Simulation summary

Li6TaNbO8 (P-1) by DFT-HSE06 => theoretical band gap E$_g$ 3.87 eV
Ca$_6$S$_5$ (C2/m), (010) facet, 6.0 Å film by SOGGA => surface formation energy 1.05 J/m^2
ZrVS$_4$ (Pc) by DFT-PBEsol => electronic DOS in a window of about ±0.4 eV centered on the Fermi energy 0.314 states/eV per atom, spin polarization near E$_F$ 78.98 %, maximum local spin moment 1.020 Bohr magnetons
GdAl$_3$C$_3$ (P6$_3$/mmc), neutral C vacancy (5-fold site), 42-atom cell by DFT-HSE06 => electronic DOS in a window of about ±0.4 eV centered on the Fermi energy 0.095 states/eV per atom, spin polarization near E$_F$ 16.07 %, total spin magnetic moment of the cell 43.2 Bohr magnetons, maximum local spin moment 7.059 Bohr magnetons
Pd2Ag2Al (I4/mmm), (110) surface, 8.2 Å film by DFT-PBEsol (remark: doubtful) => electronic DOS in a window of about ±0.2 eV centered on the Fermi energy 0.266 states/eV per atom
Ba2GeBi2 (C2/m), (010) surface, 9.2 Å film by DFT-r2SCAN => surface formation energy 0.50 J/m^2
AgAl$_8$ (I4/mmm), (100) facet, 12.8 Å film by TM => electronic DOS in a window of about ±0.2 eV centered on the Fermi energy 0.436 states/eV per atom
CaRuBN (P4/nmm), (100) surface, 3.6 Å film by DFT-r2SCAN => surface formation energy 1.76 J/m^2
Hf2SSe3 (P2/m), sheet, 2 layers by HSE06+D3 => cleavage energy E$_{cl}$ 0.25 J/m^2
Sc$_5$BiSe$_4$ (Immm), neutral Se vacancy (site 2 of 2), 30-atom cell by DFT-PBEsol => electronic DOS in a window of about ±0.4 eV centered on the Fermi energy 0.578 states/eV per atom
Ta$_3$Mo$_4$Cr (P4/mmm), (110) facet, 11.1 Å film by DFT-PBEsol => E$_{vac}$ − E$_F$ 4.66 eV
V2SnO6 (P-31m), neutral Li interstitial, 27-atom cell by vdW-DF2 => electronic DOS in a window of about ±0.4 eV centered on the Fermi energy 0.509 states/eV per atom, spin polarization near E$_F$ 78.82 %, total spin magnetic moment of the cell 6.84 Bohr magnetons, maximum local spin moment 1.042 Bohr magnetons
RhPt$_2$Ga$_2$ (P$\bar{3}$m1) by DFT-PBEsol (remark: without LO-TO splitting) => top zone-centre optical mode 233 1/cm
Y$_2$CdGe$_2$ (P4/mbm) by r2SCAN+SOC => electronic DOS in a window of about ±0.4 eV centered on the Fermi energy 0.272 states/eV per atom
Ga$_2$Al$_4$AsSb$_5$ (C2), Te on the Sb site (site 2 of 5), 1 in 15 by DFT-r2SCAN => cell parameter a 6.121 angstrom, cell length b 18.16 angstrom, unit-cell parameter c 6.122 angstrom, mean distance between the dopant and its 4 nearest neighbours 2.759 angstrom, change in cell volume per atom 0.769 %
Zr$_3$SiN (Cmcm), In on the Si site, 1 in 6 by r2SCAN+SOC (remark: doubtful: it includes the strain energy of another functional's geometry) => substitution energy E$_{sub}$ 1.73 eV
TiMo2AlC2 (P63/mmc) by DFT-HSE06 => electronic DOS in a window of about ±0.4 eV centered on the Fermi energy 0.347 states/eV per atom
CaMnIn$_4$S$_8$ (R3m), Ti on the In site (4-fold site), 1 in 8 by DFT (LDA) (remark: not the ground state; doubtful: it includes the strain energy of another functional's geometry) => substitution energy E$_{sub}$ -0.99 eV
FePtPdNi (I$\bar{4}$m2) by PBEsol+DMFT => maximum PM-phase persistent d-shell moment 2.786 Bohr magnetons, largest equal-time local magnetic moment of any d shell 2.949 Bohr magnetons
Pd$_5$InSe (P4/mmm), S on the Se site, 1 in 4 by r2SCAN+SOC (remark: doubtful: it includes the strain energy of another functional's geometry) => substitution energy E$_{sub}$ -0.06 eV
WReSe4 (Pmmn) by rVV10 => atomic volume 21.3 Å3/atom
RaSr2F6 (I4/mmm) by DFT-HSE06 => theoretical largest energy gap near the Fermi level 7.981 eV, theoretical ε(lowest unoccupied) − ε(highest occupied) 7.981 eV
L12 TiPd$_3$, (311) facet, 3.5 Å film by DFT-r2SCAN => electronic DOS in a window of about ±0.2 eV centered on the Fermi energy 0.759 states/eV per atom
Ru$_2$RhCoAl$_4$ (R3m), (11$\bar{2}$0) facet, 8.3 Å film by DFT-PBEsol => surface formation energy 2.53 J/m^2
Sr$_3$CaS$_2$Cl$_4$ (Pm) by HSE06+D3(BJ) => theoretical band gap E$_g$ 4.77 eV
Sc$_2$S$_2$Se (Immm), Ti on the Sc site, 1 in 18 by PBE0 (remark: doubtful: the run may have ended in a false, metastable or unconverged electronic or spin state) => theoretical largest energy gap near the Fermi level 2.541 eV, theoretical ε(lowest unoccupied) − ε(highest occupied) 2.541 eV
ordered In$_{0.5}$Ga$_{0.5}$P (Cm), (010) facet, 4.0 Å film by PBEsol+D3(BJ) => CBM depth below vacuum 3.58 eV
cubic KTaO$_3$ by DFT-PBEsol => atomic volume 12.7 Å3/atom [measured: volume 12.69 Å³/atom (298 K, diffraction)]
full-Heusler Sr$_2$AuBi, (110) facet, 11.1 Å film by DFT-HSE06 => surface formation energy 0.50 J/m^2
wurtzite ZnSe, Pt on the Zn site, 1 in 18 by DFT-r2SCAN => total spin magnetic moment of the cell 2 Bohr magnetons, maximum local spin moment 0.884 Bohr magnetons
L21 MnCo$_2$Ge, Lu on the Mn site, 1 in 8 by DFT-PBEsol => substitution energy E$_{sub}$ 0.12 eV
Au$_4$CuGa (Cmmm), (010) facet, 5.4 Å film by vdW-DF-C09 (remark: doubtful: it includes the strain energy of another functional's geometry) => surface formation energy 1.43 J/m^2